First-principles data

compound; symmetry; system; method; remark; result; measured
rhombohedral Mg2RhAl3; #166; -; vdW-DF-cx; -; volume 17.0 Å^3/atom; -
trigonal ZrSn2S3Se3; #156; +0.5% biaxial strain in the (0001) plane; r2SCAN+D3(BJ); without LO-TO splitting; highest-frequency Γ mode without LO–TO splitting 328 cm^-1; -
Mg4ZnS4Te; Imm2; -; hybrid DFT (HSE06); -; volume 24.0 Å^3/atom; -
orthorhombic NbIrCuPt; #47; -; hybrid DFT (HSE06); -; formation energy -0.41 eV/atom; -
monoclinic yttrium oxide; #12; -; DFT (r2SCAN); -; "mean high-frequency relative permittivity 4.111; n_avg (long-wavelength limit, mean over directions) 2.028"; Y2O3 (Ia-3): electronic permittivity = 3.7 (from n squared), refractive index = 1.92 (mean index)
tetragonal iron disilicide; #136; -; DFT (r2SCAN); -; volume 14.5 Å^3/atom; FeSi2 (P4/mmm): volume = 12.47 Å³/atom (diffraction)
monoclinic Bi3SbS3Te3; #6; -2.4% uniaxial strain along [010], other dimensions held; ωB97X; -; calculated bandgap energy 4.76 eV; -
trigonal W2TiSi2C5; #156; -; PET-MAD-S 1.6 (machine-learned potential); -; lowest optical phonon frequency at Γ (imaginary shown as negative) 59.45 cm^-1; -
monoclinic GeSi7; #8; -0.8% biaxial strain in the (001) plane; GFN1-xTB (tight binding); -; "strain energy 1.350 meV/atom; mean biaxial stress (tension positive) -1.220 GPa"; -
CaCd2Sb2; P-3m1; at 8 GPa; DFT (r2SCAN); -; relative volume change -12.62 %; -
Na2CuAs; Cmcm; -1% uniaxial strain along [001]; hybrid DFT (HSE06); -; lowest optical phonon frequency at Γ (imaginary shown as negative) 92.41 cm^-1; -
tetragonal Ag2GaBO4; #82; +0.75% biaxial strain in the (001) plane; hybrid DFT (HSE06); -; calculated bandgap energy 2.04 eV; -